[GGA-PBE] TaRu3 in Pm-3m: volume = 14.8 Å³/atom
[GGA-PBE] Mg3CdZn4O8 in Pm, 3 GPa: volume = 12.5 Å³/atom
[SCAN] GaBP2 in P-4m2, at 20 GPa: theoretical band gap = 0.20 eV
[PET-OMat-S (machine-learned potential)] TiCo in Pm-3m, on the lattice of TiOs: longitudinal speed of sound in a polycrystal = 5.779 km/s, transverse speed of sound in a polycrystal = 3.076 km/s, elastic Debye temperature = 416.4 K [experiment: unstrained TiCo (Pm-3m): Debye temperature = 400 K (from elastic constants, quoted from Siethoff)]